S6 Sn2 Zr1, 2D slab / HSE03 / calculated E$_{g}$ 1.58 eV
Ti3Co3Ge2Si (P-62m) / LDA / calculated E$_{g}$ 0.00 eV
Co2 Cu2 Ir1 Pt1 (No. 156), +1.5% [0001] uniaxial strain / LDA / calculated E$_{g}$ 0.00 eV
titanium disulfide (TiS$_{2}$), 2D slab, same cell size and shape as ZrS$_{2}$ / HSE06 / calculated E$_{g}$ 1.54 eV
Ga2 In1 N6 Sc3 (No. 8) / PBE / calculated E$_{g}$ 1.40 eV
Ge2SnSiO8 (P1), -2.25% biaxial strain in the (001) plane / HSE06@PBE / calculated E$_{g}$ 5.13 eV
Ga3AlO6 (Cm), +0.8% uniaxial strain along [010] / GLLB-SC / calculated E$_{g}$ 4.74 eV [lab value: Al0.5Ga1.5O3 (alloy, monoclinic beta, C2/m): band gap 5.15 eV (film, XPS energy loss onset)]
wurtzite gallium phosphide, +3.6% [0001]/[11-20] shear strain / GW (G₀W₀@PBEsol) / calculated E$_{g}$ 2.01 eV [lab value: GaP (P63mc): band gap 2.19 eV (nanostructure, film, 10 K, photoluminescence excitation)]